Simulation summary

1. Mo13Mn3 [#38]: DFT (r2SCAN) volume 15.3 A^3/atom
2. Ba3Se2S [#164]: r2SCAN+rVV10 volume 34.9 A^3/atom
3. Rb3Mn2SnF9 [P-3m1]: r2SCAN+U volume 16.9 A^3/atom
4. RbAs2S4 [#2]: r2SCAN+rVV10 volume 24.9 A^3/atom
5. V2Mn3Ru3 [R3m]: DFT (r2SCAN) volume 13.5 A^3/atom
6. RbCoSbCl6 [#149]: r2SCAN+U+rVV10 volume 30.4 A^3/atom
7. C2H10F10N2Np2 [C2/c]: r2SCAN+rVV10 volume 9.3 A^3/atom; vs lab value: volume = 9.48 Å³/atom (193 K, diffraction)
8. Ba3BiSb [P21/c]: r2SCAN+rVV10 volume 45.1 A^3/atom
9. Sc4C2Se [#63]: DFT (r2SCAN) volume 16.1 A^3/atom
10. NiTiWO6 [#163]: r2SCAN+U volume 10.8 A^3/atom
11. BaGd2CuO5 [Pnma]: DFT (r2SCAN) volume 14.1 A^3/atom; vs lab value: volume = 14.16 Å³/atom (diffraction)
12. LaYCu3 [Cmcm]: DFT (r2SCAN) volume 21.1 A^3/atom
13. Cs2ScW3O12 [#166]: DFT (r2SCAN) volume 15.8 A^3/atom
14. La5Ru2Ga [I4/mcm]: DFT (r2SCAN) volume 27.7 A^3/atom
15. HfZrON2 [#107]: DFT (r2SCAN) volume 17.5 A^3/atom
16. ScZrCoRu [#99]: DFT (r2SCAN) volume 16.5 A^3/atom
17. TlMnInI4 [#11]: r2SCAN+U+rVV10 volume 39.5 A^3/atom
18. GdNiP [P63/mmc]: DFT (r2SCAN) volume 17.2 A^3/atom
19. MnCo2Sn3 [#65]: DFT (r2SCAN) volume 17.9 A^3/atom
20. Ti5Pd6Cu [#71]: DFT (r2SCAN) volume 15.0 A^3/atom
21. NbV6W2 [#2]: DFT (r2SCAN) volume 14.6 A^3/atom
22. CaNiGa3 [#107]: DFT (r2SCAN) volume 17.9 A^3/atom
23. Mn2Ir5ZnB2 [#127]: DFT (r2SCAN) volume 12.7 A^3/atom
24. Cs2ScGaTe4 [#70]: r2SCAN+rVV10 volume 41.9 A^3/atom
25. Ba2LaPd4Sn3 [P-4m2]: DFT (r2SCAN) volume 25.8 A^3/atom
26. Ta3GaB2 [P63/mmc]: DFT (r2SCAN) volume 14.0 A^3/atom
27. ScNbSb [#139]: DFT (r2SCAN) volume 21.2 A^3/atom
28. C13H10O3S4 [#2]: r2SCAN+rVV10 volume 11.7 A^3/atom
29. ThPu2O6 [#164]: DFT (r2SCAN) volume 13.7 A^3/atom
30. Nb2Ru4Zn3 [P-3m1]: DFT (r2SCAN) volume 14.5 A^3/atom
31. CdZnTeSe [#160]: r2SCAN+rVV10 volume 28.2 A^3/atom
32. Y2CoPt3Al4 [#115]: DFT (r2SCAN) volume 17.9 A^3/atom